Simulation summary

crystal, symmetry, system, method, remark, result, observed
Li2TaSbO6, R3, +2.4% biaxial strain in the (11-20) plane, DFT-PBEsol, -, lattice constant a 5.217 Å; unit-cell edge length c 14.02 Å; density 6.342 g/cm3; average nearest-neighbor distance 1.978 Å; shortest O–X distance (X in the first shell) 1.957 Å; longest O–X distance (X = first-shell neighbor) 2.085 Å, -
Cu1 Zn4, #12, -, DFT-PBE, -, lattice constant a 16.64 Å; b 2.738 Å; unit-cell edge length c 6.422 Å; density 7.700 g/cm3; average nearest-neighbor distance 2.611 Å; β (conventional cell) 106.6 deg, -
Y2ScAlN4, P2/m, at 2 GPa, DFT-r2SCAN, -, lattice constant a 5.635 Å; b 3.249 Å; unit-cell edge length c 5.667 Å; density 5.213 g/cm3; average nearest-neighbor distance 2.254 Å; shortest Sc–X distance (X in the first shell) 2.246 Å, -
Ba2TiSnO6, P4/mmm, -, DFT-PBE, -, lattice constant a 5.794 Å; unit-cell edge length c 4.120 Å; density 6.451 g/cm3; average nearest-neighbor distance 2.193 Å; shortest O–X distance (X in the first shell) 1.992 Å; longest O–X distance (X = first-shell neighbor) 2.105 Å, -
copper(I) oxide, #224, -, DFT (LDA), -, lattice constant a 4.167 Å; density 6.570 g/cm3; average nearest-neighbor distance 1.804 Å, "a = 4.27 Å (cubic, 300 K), density 6 g/cm³ (cubic)"
Li2ClBr, P3m1, -1% biaxial strain in the (0001) plane, DFT-PBEsol, -, lattice constant a 3.968 Å; unit-cell edge length c 6.470 Å; density 2.432 g/cm3; average nearest-neighbor distance 2.385 Å; shortest Cl–X distance (X in the first shell) 2.341 Å; longest Cl–X distance (X = first-shell neighbor) 2.389 Å, -
Hf2 O6 Pb1 Sr1, #25, -, DFT-PBE, -, lattice constant a 4.148 Å; b 8.319 Å; unit-cell edge length c 4.213 Å; density 8.543 g/cm3; average nearest-neighbor distance 2.166 Å; shortest Pb–X distance (X in the first shell) 2.537 Å, -
rock salt cesium chloride, #225, -, DFT-PBEsol, -, lattice constant a 6.886 Å; density 3.425 g/cm3; average nearest-neighbor distance 3.443 Å; shortest distance between cesium and a neighbouring atom 3.443 Å, "a = 7.1 Å (β (B1), above 730 K), density 3.23 g/cm³ (halite type, high-temperature phase)"
Cu5 Ni1, #12, +1% biaxial strain in the (001) plane, DFT-r2SCAN, -, lattice constant a 4.398 Å; b 7.630 Å; unit-cell edge length c 4.329 Å; density 9.132 g/cm3; average nearest-neighbor distance 2.508 Å; shortest Ni–X distance (X in the first shell) 2.504 Å, -
Bi2 Ca1 Pd4 Zr1, #166, at 2 GPa, DFT-PBEsol, -, lattice constant a 4.745 Å; unit-cell edge length c 23.71 Å; density 10.51 g/cm3; average nearest-neighbor distance 2.781 Å, -
ordered W0.5Mo0.5Al5, #149, -1% biaxial strain in the (0001) plane, DFT-PBE, -, lattice constant a 4.862 Å; unit-cell edge length c 8.914 Å; density 5.000 g/cm3; average nearest-neighbor distance 2.751 Å; shortest Al–X distance (X in the first shell) 2.746 Å; longest Al–X distance (X = first-shell neighbor) 2.846 Å, -
fergusonite lanthanum niobate, -, +3% biaxial strain in the (001) plane, DFT-PBEsol, -, lattice constant a 7.461 Å; b 11.75 Å; unit-cell edge length c 5.253 Å; density 5.856 g/cm3; average nearest-neighbor distance 1.968 Å; shortest O–X distance (X in the first shell) 1.856 Å, "LaNbO4 (monoclinic fergusonite, C2/c): a = 5.558, b = 11.529, c = 5.201 Å (300 K, I2/a setting, powder XRD, on the paper's own axes); unstrained LaNbO4 (monoclinic, C2/c): density 5.906 g/cm³ (powder, X-ray density, XRD unit cell)"
Ga4AlP5, R3m, -1.5% biaxial strain in the (0001) plane, DFT (LDA), -, lattice constant a 3.765 Å; unit-cell edge length c 47.16 Å; density 3.965 g/cm3; average nearest-neighbor distance 2.319 Å; shortest Ga–X distance (X in the first shell) 2.316 Å; longest Ga–X distance (X = first-shell neighbor) 2.337 Å, -
chalcopyrite copper aluminum telluride, -, -2.4% uniaxial strain along [110], DFT-PBE, -, lattice constant a 6.020 Å; unit-cell edge length c 12.26 Å; density 5.168 g/cm3; average nearest-neighbor distance 2.602 Å; shortest Al–X distance (X in the first shell) 2.650 Å; longest Al–X distance (X = first-shell neighbor) 2.662 Å, "unstrained CuAlTe2 (chalcopyrite, I-42d): a = 5.976, c = 11.8 Å (298 K), density 5.5 g/cm³"
antimony(V) oxide, #14, at 5 GPa, DFT-r2SCAN, -, lattice constant a 9.646 Å; b 4.820 Å; unit-cell edge length c 7.131 Å; density 6.913 g/cm3; average nearest-neighbor distance 1.929 Å; shortest Sb–X distance (X in the first shell) 1.876 Å, Sb2O5 (C2/c) at ambient pressure: density 6.7 g/cm³
nevskite (BiSe), P-3m1, -, PBE+D3(BJ), -, lattice constant a 4.217 Å; unit-cell edge length c 22.61 Å; density 8.238 g/cm3; average nearest-neighbor distance 2.933 Å, "a = 5.99 Å (298 K), density 7.98 g/cm³"
arsenic(III) sulfide, -, "2D sheet, +1% uniaxial strain in its plane, at right angles to a shortest lattice vector", DFT-PBEsol, -, lattice constant a 5.835 Å; b 8.602 Å; average nearest-neighbor distance 2.269 Å; thickness between the outermost atoms 2.543 Å; shortest S–X distance (X in the first shell) 2.266 Å; longest S–X distance (X = first-shell neighbor) 2.290 Å, -
Ni2PtCuAl2, P-4m2, at 10 GPa, DFT-PBEsol, -, lattice constant a 3.997 Å; unit-cell edge length c 5.283 Å; density 8.462 g/cm3; average nearest-neighbor distance 2.357 Å; shortest Pt–X distance (X in the first shell) 2.430 Å; longest Pt–X distance (X = first-shell neighbor) 2.641 Å, -
NiAs-type chromium antimonide, #194, -, DFT-PBEsol, -, lattice constant a 3.957 Å; density 7.357 g/cm3; average nearest-neighbor distance 2.704 Å, "a = 4.12, c = 5.44 Å (hexagonal NiAs-type, single crystal, X-ray diffraction), density 7.11 g/cm³"
Cs4MnCo3F12, C2/m, -, PBE+U, -, lattice constant a 10.88 Å; b 6.268 Å; unit-cell edge length c 10.78 Å; β (conventional cell) 109.8 deg, -
ordered Ge0.25Si0.75, #156, -, DFT-PBE, -, lattice constant a 3.895 Å; unit-cell edge length c 6.434 Å; density 3.082 g/cm3; average nearest-neighbor distance 2.385 Å, -
Nb2 O8 Ti1 W1, #6, +0.8% biaxial strain in the (001) plane, DFT-r2SCAN, -, lattice constant a 4.888 Å; b 2.907 Å; unit-cell edge length c 9.611 Å; density 6.633 g/cm3; average nearest-neighbor distance 1.984 Å; shortest Ti–X distance (X in the first shell) 1.944 Å, -
C1 Co2 Hf4, #227, -, DFT-PBE, -, lattice constant a 12.10 Å, -
As2 Hg1 K4, #166, -, DFT-PBEsol, -, lattice constant a 5.713 Å; unit-cell edge length c 27.71 Å; density 3.223 g/cm3; average nearest-neighbor distance 2.980 Å, "a = 5.763, c = 27.696 Å (diffraction)"
Cr1 Li1 Nb1 O4, #95, -, DFT-PBEsol, -, lattice constant a 6.093 Å; unit-cell edge length c 8.044 Å; density 4.801 g/cm3; average nearest-neighbor distance 1.938 Å, -
Co1 Fe2 Mn1, #187, -, DFT-PBE, doubtful, lattice constant a 2.479 Å; unit-cell edge length c 7.968 Å; density 8.836 g/cm3; average nearest-neighbor distance 2.440 Å, -
Ge2 Pb3 Se5, #166, at 1.5 GPa, DFT-PBEsol, -, lattice constant a 4.107 Å; unit-cell edge length c 51.00 Å; density 7.769 g/cm3; average nearest-neighbor distance 2.878 Å; shortest Se–X distance (X in the first shell) 2.798 Å; longest Se–X distance (X = first-shell neighbor) 3.007 Å, -
51R-silicon carbide, #160, -, DFT-PBEsol, -, lattice constant a 3.079 Å; unit-cell edge length c 128.4 Å; density 3.221 g/cm3; average nearest-neighbor distance 1.885 Å; shortest distance between silicon and a neighbouring atom 1.884 Å, "a = 3.08, c = 129 Å (51R), density 3.218 g/cm³ (51R, 300 K)"
chalcopyrite AgInS2, I-42d, +3% biaxial strain in the (110) plane, DFT-PBEsol, -, lattice constant a 5.799 Å; unit-cell edge length c 11.67 Å; density 4.865 g/cm3; average nearest-neighbor distance 2.503 Å; shortest S–X distance (X in the first shell) 2.491 Å; longest S–X distance (X = first-shell neighbor) 2.539 Å, "unstrained AgInS2 (chalcopyrite, I-42d): a = 5.828, c = 11.19 Å (298 K, low-temperature form), density 5 g/cm³ (X-ray)"
tantala, #25, -0.5% uniaxial strain along [001], DFT-r2SCAN, -, lattice constant a 3.842 Å; b 7.356 Å; unit-cell edge length c 6.167 Å; density 8.420 g/cm3; average nearest-neighbor distance 1.937 Å; shortest Ta–X distance (X in the first shell) 1.919 Å, unstrained Ta2O5 (rhombic): density 8.2 g/cm³
Eu1 Ge2 Pd2, #129, -, DFT-PBE, -, lattice constant a 4.364 Å; unit-cell edge length c 10.28 Å; density 8.651 g/cm3; average nearest-neighbor distance 2.683 Å; shortest Pd–X distance (X in the first shell) 2.499 Å; longest Pd–X distance (X = first-shell neighbor) 2.556 Å, -
ordered Si0.625Ge0.375, #215, -, DFT-PBEsol, -, lattice constant a 5.512 Å; density 3.552 g/cm3; average nearest-neighbor distance 2.375 Å, -